Computed values

Ba2Ag4Sn3Pb (space group P-4m2, #115) by r²SCAN => enthalpy of formation -0.40 eV atom⁻¹
MnNi2Ga (space group P4/mmm, #123) by GGA-PBEsol => enthalpy of formation -0.26 eV atom⁻¹ [experiment: MnNi2Ga (Fm-3m): formation enthalpy = -119.2 kJ/mol (298 K, direct reaction calorimetry)]
Ca3In2Ge4 (space group C2/m, #12) by GGA-PBEsol => enthalpy of formation -0.46 eV atom⁻¹
Au3Ag (space group Pmm2, #25) by SevenNet-l3i5 (machine-learned potential) => enthalpy of formation -0.03 eV atom⁻¹
Ca4ZnTe4S (space group Immm, #71) by GGA-PBEsol => enthalpy of formation -1.38 eV atom⁻¹
BaCaTiSe4 (space group P21/m, #11) by r²SCAN => enthalpy of formation -1.88 eV atom⁻¹
Sc4Au3Cu (space group P4/mmm, #123) by MACE-MPA-0 (machine-learned potential) => enthalpy of formation -0.67 eV atom⁻¹
In3BP4 (space group Imm2, #44) by r²SCAN => enthalpy of formation 0.09 eV atom⁻¹
proustite (Ag3AsS3) by GGA-PBEsol => enthalpy of formation -0.09 eV atom⁻¹ [experiment: formation enthalpy = -111 kJ/mol (by high-temperature calorimetry)]
Y4Hf3Si3O18 (space group Cm, #8) by r2SCAN+rVV10 (remark: doubtful: it includes the strain energy of another functional's geometry) => enthalpy of formation -3.55 eV atom⁻¹
CsTaI3 (space group P63/mmc) by HSE (remark: doubtful: it includes the strain energy of another functional's geometry) => enthalpy of formation -0.76 eV atom⁻¹
CaPt2GeSi (space group P4/nmm, #129) by HSE => enthalpy of formation -0.95 eV atom⁻¹
Ag2Pd3Sn (space group C2/m, #12) by optB88-vdW => enthalpy of formation -0.27 eV atom⁻¹
Cu2HfTe3 (space group Imm2, #44) by r2SCAN+SOC (remark: doubtful: it includes the strain energy of another functional's geometry) => enthalpy of formation -0.34 eV atom⁻¹
TaP (space group P63/mmc, #194) by GGA-PBEsol => enthalpy of formation -0.38 eV atom⁻¹
Ga3AlPBi3 (space group Pmm2, #25) by LDA (remark: doubtful: it includes the strain energy of another functional's geometry) => enthalpy of formation 0.00 eV atom⁻¹
RhPdIn2 (space group Fm-3m, #225) by LAK (remark: doubtful: it includes the strain energy of another functional's geometry) => enthalpy of formation -0.45 eV atom⁻¹
Nb8Te3 (space group R-3m, #166) by MACE-MPA-0 (machine-learned potential) (remark: doubtful: it includes the strain energy of another functional's geometry) => enthalpy of formation 0.12 eV atom⁻¹
BaBi2O6 (space group C2/c, #15) by SevenNet-0 (machine-learned potential) => enthalpy of formation -1.41 eV atom⁻¹
CdGa2HfO6 (space group P-6m2, #187) by LDA => enthalpy of formation -1.99 eV atom⁻¹
Ti2PSe2 (space group R-3m, #166) by LDA (remark: doubtful: it includes the strain energy of another functional's geometry) => enthalpy of formation -1.23 eV atom⁻¹
Li2PbCrO4 (space group I-42m, #121) by OFR2 => enthalpy of formation -1.80 eV atom⁻¹
RuPd2NiSi4 (space group Pm, #6) by MACE-MPA-0 (machine-learned potential) => enthalpy of formation -0.54 eV atom⁻¹
Pb2HfO4 (space group I4/mmm) by BLYP => enthalpy of formation -2.22 eV atom⁻¹
Cu3Bi (space group R-3m, #166) by r²SCAN => enthalpy of formation 0.18 eV atom⁻¹
CsScS2 (space group P63/mmc, #194) by r²SCAN => enthalpy of formation -2.00 eV atom⁻¹
BaSrZr3O8 (space group Cm, #8) by r2SCAN+rVV10 => enthalpy of formation -3.59 eV atom⁻¹
Hf3In (space group P63/mmc) by r²SCAN => enthalpy of formation -0.16 eV atom⁻¹
TaCu8 (space group I4/mmm, #139) by r²SCAN => enthalpy of formation 0.12 eV atom⁻¹
Ni4Pt3 (space group Imm2, #44) by r²SCAN (remark: doubtful: it includes the strain energy of another functional's geometry) => enthalpy of formation -0.06 eV atom⁻¹
C4GeSi7 (space group P3m1, #156) by LDA (remark: doubtful: it includes the strain energy of another functional's geometry) => enthalpy of formation 0.70 eV atom⁻¹
Ni5CuAl4 (space group P4/mmm) by N12 => enthalpy of formation -0.60 eV atom⁻¹